First-principles data

Pt<sub>8</sub>Sr<sub>3</sub>Zn [Cm, No. 8], neutral platinum-site vacancy (site 2 of 4), 36 atoms per supercell by PBEsol → density of states within about 0.4 eV of the Fermi energy 0.493 states/eV per atom
V2WPd12 [I4/m] by BEEF-vdW → density of states within about 0.4 eV of the Fermi energy 0.968 states/eV per atom, enthalpy of mixing ΔH<sub>mix</sub> from the I4/m end members VPd<sub>4</sub> and WPd<sub>4</sub> -0.702 meV atom⁻¹
HfZr3Se6Te2 [P3m1], neutral Se interstitial, 36-atom cell by TASK → density of states within about 0.4 eV of the Fermi energy 0.175 states/eV per atom
C<sub>5</sub>OTi<sub>6</sub> [C2/m, No. 12], neutral titanium-site vacancy (site 2 of 2), 36 atoms per supercell by r2SCAN → density of states within about 0.4 eV of the Fermi energy 0.208 states/eV per atom
Mn<sub>2</sub>SiW [Fm-3m, No. 225], tantalum atom occupying a tungsten lattice site, 1 out of 8 by r2SCAN → density of states within about 0.4 eV of the Fermi energy 0.518 states/eV per atom
ordered Sn<sub>0.6</sub>Ge<sub>0.3</sub>Si<sub>0.1</sub> [Cm, No. 8], neutral tin-site vacancy (site 3 of 6), 30 atoms per supercell by HSEsol → density of states within about 0.4 eV of the Fermi energy 0.217 states/eV per atom
La2RhSi3 [P6/mmm], neutral Si interstitial, 24-atom cell by PBEsol → density of states within about 0.4 eV of the Fermi energy 0.398 states/eV per atom
Si<sub>10</sub>Ta<sub>2</sub>W<sub>3</sub> [C2/m, No. 12] by r2SCAN+rVV10 → density of states within about 0.4 eV of the Fermi energy 0.219 states/eV per atom
La<sub>3</sub>Pt<sub>7</sub>Rh<sub>2</sub> [C2/m, No. 12], neutral platinum-site vacancy (6-fold site), 36 atoms per supercell by HSE12 → density of states within about 0.4 eV of the Fermi energy 0.461 states/eV per atom
rock-salt InAs [Fm-3m], N substituting for As, 1 in 16 by HSE06 → density of states within about 0.4 eV of the Fermi energy 0.357 states/eV per atom
In5AlN2As4 [P3m1] by BLYP → density of states within about 0.4 eV of the Fermi energy 0.094 states/eV per atom
Mg3La4Zn [P4/mmm], neutral Zn-on-La antisite (14-fold site), 32-atom cell by LDA → density of states within about 0.4 eV of the Fermi energy 1.001 states/eV per atom
kagome metal KSb<sub>5</sub>V<sub>3</sub>, bismuth atom occupying an antimony lattice site (6-fold site), 1 out of 15 by r2SCAN → density of states within about 0.4 eV of the Fermi energy 0.579 states/eV per atom
CHfW [P31m, No. 157], neutral antisite tungsten on the hafnium sublattice, 27 atoms per supercell by HSE06 → density of states within about 0.4 eV of the Fermi energy 0.279 states/eV per atom
HfTe3 [P21/m], Nb substituting for Hf, 1 in 8 by rVV10 → density of states within about 0.4 eV of the Fermi energy 0.338 states/eV per atom
Ba<sub>2</sub>Mg<sub>3</sub>Si<sub>4</sub> [P-1, No. 2], arsenic atom occupying a silicon lattice site (site 2 of 4), 1 out of 16 by PBEsol (remark: doubtful: this method may have relaxed the cell to another structure than the given one) → density of states within about 0.4 eV of the Fermi energy 0.303 states/eV per atom
ScNb2Si2 [P4/mbm] by HSE12+SOC → density of states within about 0.4 eV of the Fermi energy 0.281 states/eV per atom
Al<sub>2</sub>CMo<sub>3</sub> [P4<sub>1</sub>32, No. 213], iron atom occupying a molybdenum lattice site, 1 out of 12 by PBEsol+SOC → density of states within about 0.4 eV of the Fermi energy 0.661 states/eV per atom, net spin magnetization integrated over the cell 2.329 μB, largest local magnetic moment (spin contribution) 1.940 μB, largest absolute orbital contribution to an atom's magnetic moment 0.062 μB
InPtZr<sub>6</sub> [Pm-3, No. 200], tungsten atom occupying a zirconium lattice site, 1 out of 24 by r2SCAN+rVV10 → density of states within about 0.4 eV of the Fermi energy 0.890 states/eV per atom
IrAg2Zn8 [Immm] by r2SCAN → density of states within about 0.4 eV of the Fermi energy 0.242 states/eV per atom
Ba<sub>4</sub>CuMg<sub>2</sub>Rh [P-6m2, No. 187], neutral copper-site vacancy, 32 atoms per supercell by HSE06 → density of states within about 0.4 eV of the Fermi energy 0.726 states/eV per atom
ClHf<sub>2</sub>Pd<sub>2</sub>Te<sub>7</sub> [Cm, No. 8], widely separated impurity pair by optB88-vdW → density of states within about 0.4 eV of the Fermi energy 0.413 states/eV per atom
CaLaPt<sub>4</sub> [F-43m, No. 216], neutral calcium-site vacancy, 24 atoms per supercell by r2SCAN+SOC → density of states within about 0.4 eV of the Fermi energy 0.575 states/eV per atom
SrYCr2O8 [I-4m2] by r2SCAN → density of states within about 0.4 eV of the Fermi energy 0.362 states/eV per atom, degree of spin polarisation around E<sub>F</sub> 96.57 %, largest local magnetic moment (spin contribution) 0.554 μB
Ba<sub>2</sub>CoNNa [P4/mmm, No. 123] by HSE06 → density of states within about 0.4 eV of the Fermi energy 0.408 states/eV per atom
Ga<sub>2</sub>HfTi<sub>2</sub> [P4/mbm, No. 127], mercury atom occupying a gallium lattice site, Hg doping level: 12.5% by OFR2 (remark: doubtful: the cells may differ in a second way, such as a distortion that only some of them made, so their differences needn't come from the stated change) → density of states within about 0.4 eV of the Fermi energy 1.027 states/eV per atom
A15 IrNb<sub>3</sub>, antimony atom occupying an iridium lattice site, Sb doping level: 12.5% by r2SCAN+SOC → density of states within about 0.4 eV of the Fermi energy 0.728 states/eV per atom
Ir<sub>4</sub>LaZn<sub>8</sub> [C2/m, No. 12], mercury atom occupying a zinc lattice site (next to 4 Ir and 6 Zn), 1 out of 16 by MS0 → density of states within about 0.4 eV of the Fermi energy 0.418 states/eV per atom
Co<sub>5</sub>Cr [P1, No. 1] by r2SCAN (remark: doubtful) → density of states within about 0.4 eV of the Fermi energy 0.926 states/eV per atom, degree of spin polarisation around E<sub>F</sub> -40.95 %, largest local magnetic moment (spin contribution) 2.375 μB
SrHf3N4 [P63/mmc], neutral N vacancy (3-fold site), 48-atom cell by PBEsol → density of states within about 0.4 eV of the Fermi energy 0.264 states/eV per atom
As<sub>2</sub>Cr<sub>2</sub>Sr [I4/mmm, No. 139] by BLYP (remark: not the ground state) → density of states within about 0.4 eV of the Fermi energy 0.783 states/eV per atom, degree of spin polarisation around E<sub>F</sub> -8.51 %, largest local magnetic moment (spin contribution) 2.297 μB [experiment: ordered moment 1.9 μB (polycrystal, for Cr, 12 K, neutron powder diffraction)]
Co<sub>2</sub>NiPt<sub>3</sub>Si<sub>6</sub> [Pm, No. 6] by rSCAN → density of states within about 0.4 eV of the Fermi energy 0.262 states/eV per atom